With DFT (PBE), we obtain for ScNbCS (space group R3m) (-0.8% uniaxial strain along [0001]) a mean density of states in a window of roughly ±0.2 eV centred on EF of 0.300 states/eV per atom and an average electron speed at the Fermi level of 3.179 10⁵ m/s.
Calculations on tetragonal WVO4 (space group No. 119) (initially I-4m2) with PBE+U yield a mean density of states in a window of roughly ±0.2 eV centred on EF of 0.361 states/eV per atom, a spin polarization near the Fermi level of 76.91 % and a maximum site-projected spin moment of 2.112 Bohr magnetons.
With DFT (LDA), we obtain for Fe3NiAs4 (space group Pm) (on the lattice of Fe3NiP4) a mean density of states in a window of roughly ±0.2 eV centred on EF of 0.357 states/eV per atom.
In experiments on Ni0.5Pt0.5 (alloy, Fm-3m), the ordered moment is 0.28 μB (for Ni, magnetic diffuse neutron scattering). With DFT (PBEsol), we obtain for rhombohedral NiPt (space group No. 166) a mean density of states in a window of roughly ±0.2 eV centred on EF of 1.477 states/eV per atom, an average electron speed at the Fermi level of 3.328 10⁵ m/s, a spin polarization near the Fermi level of -63.84 % and a maximum site-projected spin moment of 0.770 Bohr magnetons.
With DFT (LDA), we obtain for moncheite (platinum ditelluride) a mean density of states in a window of roughly ±0.2 eV centred on EF of 0.421 states/eV per atom and an average electron speed at the Fermi level of 5.947 10⁵ m/s.
With PW91, we obtain for CaF2-type cobalt disilicide a mean density of states in a window of roughly ±0.2 eV centred on EF of 0.353 states/eV per atom and an average electron speed at the Fermi level of 7.354 10⁵ m/s.
With DFT (r2SCAN), we obtain for tetragonal LuAg2 (space group No. 139) a mean density of states in a window of roughly ±0.2 eV centred on EF of 0.324 states/eV per atom and an average electron speed at the Fermi level of 6.953 10⁵ m/s.
Calculations on LaAg2In (space group Fm-3m) (+2.25% biaxial strain in the (110) plane) with LAK yield a mean density of states in a window of roughly ±0.2 eV centred on EF of 0.347 states/eV per atom and an average electron speed at the Fermi level of 6.353 10⁵ m/s.
Calculations on trigonal HfZrSe2Te2 (space group No. 164) with r2SCAN+D3(BJ) yield a mean density of states in a window of roughly ±0.2 eV centred on EF of 0.210 states/eV per atom.
Calculations on RuIr2Co (space group C2/m) with WC yield a mean density of states in a window of roughly ±0.2 eV centred on EF of 1.168 states/eV per atom, an average electron speed at the Fermi level of 4.163 10⁵ m/s, a spin polarization near the Fermi level of -6.21 % and a maximum site-projected spin moment of 1.160 Bohr magnetons.
With DFT (PBE), we obtain for trigonal HfTiCN (space group No. 156) (with the lattice vectors of HfZrCN) a mean density of states in a window of roughly ±0.2 eV centred on EF of 0.436 states/eV per atom and an average electron speed at the Fermi level of 3.651 10⁵ m/s.
With DFT (PBEsol), we obtain for tetragonal SnCdSe2 (space group No. 123) (with the lattice vectors of SnGeSe2) a mean density of states in a window of roughly ±0.2 eV centred on EF of 0.202 states/eV per atom and an average electron speed at the Fermi level of 7.358 10⁵ m/s.
With DFT (PBEsol), we obtain for cubic AuNi2Sn (space group No. 225) a mean density of states in a window of roughly ±0.2 eV centred on EF of 0.525 states/eV per atom and an average electron speed at the Fermi level of 6.673 10⁵ m/s.
Calculations on SnSiGe2 (space group P3m1) (-1% biaxial strain in the (0001) plane) with rSCAN yield a mean density of states in a window of roughly ±0.2 eV centred on EF of 0.058 states/eV per atom.
With DFT (PBEsol), we obtain for HfTiSiGe (space group Pmm2) (at 8 GPa) a mean density of states in a window of roughly ±0.2 eV centred on EF of 0.511 states/eV per atom.
With DFT (r2SCAN), we obtain for cubic Ga4Sb3Bi (space group No. 215) ((001) in-plane biaxial strain of +2.4%) a mean density of states in a window of roughly ±0.2 eV centred on EF of 0.013 states/eV per atom.
Calculations on orthorhombic AuBi8Sb (space group No. 21) with DFT (PBE) yield a mean density of states in a window of roughly ±0.2 eV centred on EF of 0.576 states/eV per atom.
Calculations on orthorhombic Na4Au3 (space group No. 65) ((001) in-plane biaxial strain of +0.5%) with revPBE yield a mean density of states in a window of roughly ±0.2 eV centred on EF of 0.256 states/eV per atom.
Calculations on TiReTe4 (space group P-6m2) with rev-vdW-DF2 yield a mean density of states in a window of roughly ±0.2 eV centred on EF of 0.716 states/eV per atom.
With DFT (PBEsol), we obtain for monoclinic IrRhCo2 (space group No. 10) a mean density of states in a window of roughly ±0.2 eV centred on EF of 1.491 states/eV per atom, a spin polarization near the Fermi level of -42.15 % and a maximum site-projected spin moment of 1.832 Bohr magnetons.
With DFT (r2SCAN), we obtain for trigonal GaBPAs (space group No. 156) ((0001) in-plane biaxial strain of -2.4%) a mean density of states in a window of roughly ±0.2 eV centred on EF of 0.074 states/eV per atom, a strain energy of 14.88 meV per atom and an average in-plane stress (tensile positive) of -5.954 GPa.
Calculations on rhombohedral Co3NiSi4 (space group No. 146) with optB88-vdW yield a mean density of states in a window of roughly ±0.2 eV centred on EF of 0.384 states/eV per atom.
With DFT (r2SCAN), we obtain for CuBiTe2 (space group R3m) a mean density of states in a window of roughly ±0.2 eV centred on EF of 0.353 states/eV per atom and an average electron speed at the Fermi level of 4.140 10⁵ m/s.
With DFT (PBEsol), we obtain for rhombohedral CrTaN2 (space group No. 166) a mean density of states in a window of roughly ±0.2 eV centred on EF of 0.483 states/eV per atom, an average electron speed at the Fermi level of 5.357 10⁵ m/s, a spin polarization near the Fermi level of -6.24 % and a maximum site-projected spin moment of 1.876 Bohr magnetons.